Calculated properties

D019 trititanium aluminide, applied [0001]–[1-100] shear of +3.6% by DFT (LDA) -> lowest optical phonon at the zone centre (negative if imaginary) 134.5 cm⁻¹
CaZrAg2Pb2 in P-62m by PET-MAD-S 1.6 (machine-learned potential) -> shear modulus (Hill average) 24.70 GPa, Young's modulus (Hill average) 66.14 GPa, elastic constant C11 93.16 GPa, elastic constant C12 46.71 GPa, elastic constant C13 61.15 GPa, elastic constant C33 93.71 GPa
NiAs-type manganese selenide in P63/mmc, (0001) plane strained biaxially by -2% by PET-OMat-S (machine-learned potential) -> lowest optical phonon at the zone centre (negative if imaginary) 135.3 cm⁻¹
β-quartz GeO2 in P6222 by DFT (LDA) -> volume 15.9 Å³/atom [lab value: GeO2 (P42/mnm): volume 9.20 Å³/atom (diffraction)]
C36 Laves phase Co2Nb by MACE-MPA-0 (machine-learned potential) -> formation energy -0.16 eV/atom [lab value: Co2Nb (Fd-3m): formation enthalpy -13.7 kcal/mol (298 K)]
defect chalcopyrite CdIn2Te4 in I-4, -0.8% uniaxial strain along [001] by DFT (LDA) -> electron effective mass 0.08 m_e [lab value: unstrained CdIn2Te4 (I-4): electron mass 0.15 m_e (approximate, nearly independent of composition across the CdIn2Se4-CdIn2Te4 alloys, thermoelectric power)]
SrGaAl2Si in P-3m1 by PET-MAD-S 1.6 (machine-learned potential) -> lowest optical phonon at the zone centre (negative if imaginary) 35.78 cm⁻¹
VMoC2 in P4/mmm by PET-MAD-S 1.6 (machine-learned potential) -> volume 9.7 Å³/atom
B7InN8 in P-6m2 by PBE+D3(BJ) -> density 2.917 g/cm³, mean distance to the nearest neighbour 1.588 Å, lattice constant a 2.750 Å, lattice constant c 26.29 Å, mean distance from the In site to its 3 nearest neighbours 1.588 Å
As3Ga8N5 in P3m1 by SCAN -> calculated band gap 0.00 eV
Al6Co6Ti in P6/mmm by SevenNet-l3i5 (machine-learned potential) -> bulk modulus 165 GPa
Eu5Nb4O15 in P-3m1 by PBE+U -> largest spin moment on one atom 6.730 μB
O6Pb2SbSc in P4/mmm, -1% [110] uniaxial strain by DFT-PBEsol -> electron effective mass 0.28 m_e
ordered Mg0.5Cd0.5Te in P4/mmm by DFT (r2SCAN) -> lowest optical phonon at the zone centre (negative if imaginary) 35.02 cm⁻¹
CoCu3 in P-6m2 by EAM (force field) (remark: without LO-TO splitting) -> highest zone-center phonon 278 cm-1
Fe3TlTe3 in P63/m by DFT-PBEsol -> density of states within about 0.4 eV of the Fermi level 0.661 states/eV per atom, spin polarisation near the Fermi level 33.49 %, largest spin moment on one atom 2.192 μB
Co2FeTe4 in C2/m by r2SCAN+rVV10 -> magnetic moment 0.36 μB/atom
Cd2S2SeZn in P3m1, (0001) plane strained biaxially by +0.75% by GLLB-SC -> hole mass (harmonic mean over directions) 0.429 m_e
Ag2Mo5 in Fmmm by DFT-PBEsol -> volume 15.7 Å³/atom
ordered Ta0.5Nb0.5Sb in Pc by DFT-PBEsol -> density 10.39 g/cm³, mean distance to the nearest neighbour 2.770 Å, lattice constant a 5.240 Å, lattice constant b 5.240 Å, lattice constant c 6.567 Å, β of the conventional cell 113.5 °
Ti3VO6 in Pm by DFT-PBEsol -> lattice constant a 4.862 Å, lattice constant b 2.903 Å, lattice constant c 7.629 Å, density 4.628 g/cm³, mean distance to the nearest neighbour 1.973 Å, β of the conventional cell 104.6 °
Al4N3Sb in P3m1 by r2SCAN+D3(BJ) -> mean distance to the nearest neighbour 2.062 Å, lattice constant a 3.133 Å, mean distance from the Sb site to its first shell of neighbours 2.966 Å
B2 CdGd, constrained to the TmCd lattice by DFT-PBEsol -> mean distance to the nearest neighbour 3.203 Å, mean distance from the Gd site to its 8 nearest neighbours 3.203 Å
GaN2Y in P3m1 by PET-OMAD-S (machine-learned potential) -> shear modulus (Hill average) 35.29 GPa, Young's modulus (Hill average) 97.13 GPa, elastic constant C11 184.7 GPa, elastic constant C12 100.2 GPa, elastic constant C13 107.0 GPa, elastic constant C33 178.3 GPa
C4Mo2TaV in R3m by DFT-PBE -> lattice constant a 3.089 Å, lattice constant c 29.95 Å, density 9.495 g/cm³, mean distance to the nearest neighbour 2.154 Å, shortest distance from C to its first shell of neighbours 2.085 Å, longest distance from C to its first shell of neighbours 2.227 Å
AuCrZn2 in P4/mmm by DFT-PBEsol (remark: not the ground state) -> density of states within about 0.2 eV of the Fermi level 0.465 states/eV per atom, mean Fermi velocity 4.121 10⁵ m/s, spin polarisation near the Fermi level -14.49 %, largest spin moment on one atom 3.119 μB
ordered CdSn0.5Si0.5N2 in Pc, applied [010]–[001] shear of +3% by HSE06@PBE -> calculated band gap 1.59 eV
Ag3In2Ni3 in Pm by PET-OMat-S (machine-learned potential) -> bulk modulus 109 GPa
ordered Al0.5Ga0.5As in P3m1 by GLLB-SC -> calculated smallest direct gap 1.427 eV
hcp iridium by PET-MAD-S 1.6 (machine-learned potential) -> shear modulus (Hill average) 141.6 GPa, Young's modulus (Hill average) 363.5 GPa, elastic constant C11 513.8 GPa, elastic constant C12 146.0 GPa, elastic constant C13 169.8 GPa, elastic constant C33 518.9 GPa [lab value: Ir (Fm-3m): shear modulus 209 GPa (polycrystal, 298 K), Young's modulus 524 GPa (annealed)]
ScSbS3 in Cm, at 1 GPa by PBE+D3(BJ) -> lattice constant a 12.79 Å, lattice constant b 3.562 Å, lattice constant c 8.817 Å, density 4.347 g/cm³, mean distance to the nearest neighbour 2.537 Å, mean distance from the S site to its first shell of neighbours 2.714 Å
Pb6SSe5 in Cm by DFT-PBE -> volume 36.0 Å³/atom